DFT results

- orthorhombic Ba3Er2P4S16 (space group #60): rev-vdW-DF2 lattice constant a 19.020 Å, lattice constant b 10.211 Å, lattice constant c 12.555 Å; vs measured: a = 19.078, b = 10.241, c = 12.568 Å (293 K, diffraction, on the paper's own axes)
- orthorhombic KV2O4(IO3)3 (space group #46): vdW-DF3-opt2 lattice constant a 13.824 Å, lattice constant b 10.170 Å, lattice constant c 7.875 Å; vs measured: a = 14.136, b = 10.201, c = 8.064 Å (293 K, diffraction, on the paper's own axes)
- tetragonal Cs2Ag2TiS4 (space group #132): r²SCAN-L lattice constant a 6.077 Å, lattice constant c 13.727 Å; vs measured: a = 6.024, c = 13.566 Å (153 K, X-ray diffraction)
- delafossite CuGaO2 (space group R-3m): revPBE lattice constant a 3.041 Å, lattice constant c 17.425 Å; vs measured: a = 2.98, c = 17.1 Å (delafossite)
- BaMgF4 (space group Cmc21): optB88-vdW lattice constant a 4.141 Å, lattice constant b 14.538 Å, lattice constant c 5.841 Å; vs measured: a = 4.124, b = 14.501, c = 5.817 Å (200 K, diffraction, on the paper's own axes)
- orthorhombic AgCd2GaS4 (space group #31): DFT-HSE06 lattice constant a 8.211 Å, lattice constant b 6.946 Å, lattice constant c 6.641 Å; vs measured: a = 8.139, b = 6.939, c = 6.601 Å (on the paper's own axes)
- trigonal Sr3Ga3TaSi2O14 (space group #150): DFT-PBEsol lattice constant a 8.282 Å, lattice constant c 5.068 Å; vs measured: a = 8.293, c = 5.077 Å (single crystal, single-crystal X-ray diffraction)
- cubic NdIr2 (space group #227): BLYP lattice constant a 7.823 Å; vs measured: a = 7.605 Å (C15 Cu2Mg type)